Ag2B2Te3Se (C2, #5) by PET-OMat-S (machine-learned potential) => enthalpy of formation 0.12 eV atom⁻¹
Sc2Co (I4/mcm, #140) by DFT (LDA) => enthalpy of formation -0.30 eV atom⁻¹ [observed: formation enthalpy = -80.2 kJ/mol (give or take 0.02, by direct synthesis calorimetry)]
Cu2Ni2AgAuIn4 (Cm, #8) by DFT (r2SCAN) => enthalpy of formation -0.11 eV atom⁻¹
Hf2ZrTiN4 (P-6m2, #187) by r2SCAN+D3(BJ)-ATM+SOC => enthalpy of formation -1.88 eV atom⁻¹
Sc6Sn2C (Fm-3m) by SevenNet-0 (machine-learned potential) => enthalpy of formation -0.70 eV atom⁻¹
Ba2Sc2Si2O (I4/mmm, #139) by SevenNet-l3i5 (machine-learned potential) => enthalpy of formation -1.23 eV atom⁻¹
Cs3Au2Cl (Immm, #71) by DFT (r2SCAN) => enthalpy of formation -0.95 eV atom⁻¹
TiIrMgAl (F-43m, #216) by RPA@r2SCAN => enthalpy of formation -0.66 eV atom⁻¹
MgCdO2 (Pmmn) by hybrid DFT (HSE06) (remark: doubtful: it includes the strain energy of another functional's geometry) => enthalpy of formation -1.88 eV atom⁻¹
La2SnN (R-3m, #166) by SevenNet-l3i5 (machine-learned potential) => enthalpy of formation -1.04 eV atom⁻¹
ZrRu4Zn2Ge (P4/mmm, #123) by PET-OMat-S (machine-learned potential) => enthalpy of formation -0.23 eV atom⁻¹
ordered ZrS1.5Se0.5 (Pm, #6) by rVV10 => enthalpy of formation -1.42 eV atom⁻¹
ZrTaNb2Ge2 (P4mm, #99) by DFT-PBEsol => enthalpy of formation -0.54 eV atom⁻¹
MgCd2Se3 (P63mc) by DFT-PBEsol => enthalpy of formation -0.78 eV atom⁻¹
Zn3CdSSe2Te (Cm, #8) by DFT (r2SCAN) => enthalpy of formation -0.76 eV atom⁻¹
Li3Zr3PdPt2Ga3 (Imm2, #44) by PET-OMat-S+D3(BJ) (machine-learned potential) => enthalpy of formation -0.83 eV atom⁻¹
Sr2AgAuCu2Si4 (C222, #21) by rev-vdW-DF2 (remark: doubtful: it includes the strain energy of another functional's geometry) => enthalpy of formation -0.39 eV atom⁻¹
NbWB (Cmcm, #63) by optB86b-vdW => enthalpy of formation -0.51 eV atom⁻¹
CdHg4S3Te2 (Cm, #8) by DFT (r2SCAN) => enthalpy of formation -0.28 eV atom⁻¹
Mo6Sn2O (P-3m1) by DFT-PBEsol => enthalpy of formation -0.05 eV atom⁻¹
Cs3SeO4H (P-43m, #215) by DFT-PBEsol => enthalpy of formation -1.18 eV atom⁻¹
SrN3I (P21/m) by PET-MAD-S 1.6+D3(BJ) (machine-learned potential) => enthalpy of formation -0.85 eV atom⁻¹
ScAlB2N4 (Pm) by SevenNet-0 (machine-learned potential) => enthalpy of formation -1.08 eV atom⁻¹
TaRh5 (Cmmm) by DFT (r2SCAN) => enthalpy of formation -0.42 eV atom⁻¹
RuNi2Al3 (P4/mmm, #123) by hybrid DFT (HSE06) => enthalpy of formation -0.80 eV atom⁻¹
K2NiF4-type Rb2ZnF4 (I4/mmm) by DFT (r2SCAN) => enthalpy of formation -2.86 eV atom⁻¹
MgCdZnS3 (R3m, #160) by hybrid DFT (HSE06) => enthalpy of formation -1.09 eV atom⁻¹
LaAlGe (P6/mmm) by BLYP (remark: doubtful: it includes the strain energy of another functional's geometry) => enthalpy of formation -0.59 eV atom⁻¹
B1 beryllium telluride by DFT-PBEsol => enthalpy of formation 0.10 eV atom⁻¹
Ca2AuAl7 (P4mm, #99) by BLYP => enthalpy of formation -0.51 eV atom⁻¹
SrSe3 (P-42_1m, #113) by PET-OMat-S (machine-learned potential) => enthalpy of formation -0.95 eV atom⁻¹
Y2RuNi (P4/mmm, #123) by DFT-PBEsol => enthalpy of formation -0.34 eV atom⁻¹